First-principles data

AuCrTe4 [P21/c] | r2SCAN meta-GGA | largest local moment 3.14 Bohr magnetons | μ_0M_s 0.00 T | modulus of the electron spin polarization P(EF) 0.00 % | energetic preference for ferromagnetism over the lowest-lying alternative ordering -10 meV per magnetic atom
Mn4SiB4 [Immm] | r2SCAN meta-GGA (remark: the magnetic order is undecided) | largest local moment 2.32 Bohr magnetons | μ_0M_s 0.00 T | modulus of the electron spin polarization P(EF) 0.00 % | energetic preference for ferromagnetism over the lowest-lying alternative ordering -42 meV per magnetic atom
Ni2PdIrO8 [Cmm2] | r2SCAN meta-GGA | largest local moment 0.97 Bohr magnetons | μ_0M_s 0.25 T | modulus of the electron spin polarization P(EF) 49 % | energetic preference for ferromagnetism over the lowest-lying alternative ordering 7 meV per magnetic atom
Ba39RuO40 [P4/m] | r2SCAN meta-GGA | largest local moment 1.37 Bohr magnetons | μ_0M_s 0.00 T | energetic preference for ferromagnetism over the lowest-lying alternative ordering -1 meV per magnetic atom
bismuth nickel oxide [R3c] | r2SCAN+U | largest local moment 1.41 Bohr magnetons | μ_0M_s 0.20 T | modulus of the electron spin polarization P(EF) 100 % | energetic preference for ferromagnetism over the lowest-lying alternative ordering 37 meV per magnetic atom; vs expt.: BiNiO3 (P-1): ordered moment = 1.76 μB (for Ni, 5 K, neutron powder diffraction)
A15 V3Ge [Pm-3n] | r2SCAN meta-GGA (remark: the magnetic order is undecided) | largest local moment 0.12 Bohr magnetons | μ_0M_s 0.11 T | modulus of the electron spin polarization P(EF) 33 % | energetic preference for ferromagnetism over the lowest-lying alternative ordering 1 meV per magnetic atom
Co12Ir23Zn13 [P3m1] | r2SCAN meta-GGA (remark: the magnetic order is undecided) | largest local moment 2.18 Bohr magnetons | μ_0M_s 0.00 T | modulus of the electron spin polarization P(EF) 0.00 % | energetic preference for ferromagnetism over the lowest-lying alternative ordering -2 meV per magnetic atom
K3Pr4CuPd24O32 [Imm2] | DFT (PBEsol) (remark: 4f moments left out; the magnetic order is undecided) | largest local moment 0.22 Bohr magnetons | μ_0M_s 0.00 T | modulus of the electron spin polarization P(EF) 30 % | energetic preference for ferromagnetism over the lowest-lying alternative ordering 0.0 meV per magnetic atom
GaCr3O6 [Pna21] | HSE06 hybrid DFT | largest local moment 2.39 Bohr magnetons | μ_0M_s 0.00 T | energetic preference for ferromagnetism over the lowest-lying alternative ordering -20 meV per magnetic atom
Sc2Zr2C3 [C2/m] | r2SCAN meta-GGA (remark: the magnetic order is undecided) | largest local moment 0.03 Bohr magnetons | μ_0M_s 0.04 T | modulus of the electron spin polarization P(EF) 46 %
KCo20As6 [P-3m1] | r2SCAN meta-GGA | largest local moment 1.90 Bohr magnetons | μ_0M_s 1.12 T | modulus of the electron spin polarization P(EF) 65 % | energetic preference for ferromagnetism over the lowest-lying alternative ordering 81 meV per magnetic atom
KNb8O14 [P2/m] | r2SCAN meta-GGA (remark: the magnetic order is undecided) | largest local moment 0.06 Bohr magnetons | μ_0M_s 0.04 T | modulus of the electron spin polarization P(EF) 97 %
Mn3SnBi [R-3m] | r2SCAN meta-GGA | largest local moment 3.84 Bohr magnetons | μ_0M_s 0.00 T | modulus of the electron spin polarization P(EF) 0.00 % | energetic preference for ferromagnetism over the lowest-lying alternative ordering -5 meV per magnetic atom
MnFe3BTe2Cl2 [P3m1] | r2SCAN meta-GGA (remark: the magnetic order is undecided) | largest local moment 4.47 Bohr magnetons | μ_0M_s 0.10 T | modulus of the electron spin polarization P(EF) 7 % | energetic preference for ferromagnetism over the lowest-lying alternative ordering -1 meV per magnetic atom
V9Mn8Fe2 [R3] | r2SCAN meta-GGA | largest local moment 2.80 Bohr magnetons | μ_0M_s 0.26 T | modulus of the electron spin polarization P(EF) 10 %
Gd2YMg2Si3O11N [I-4] | r2SCAN meta-GGA (remark: the magnetic order is undecided) | largest local moment 6.87 Bohr magnetons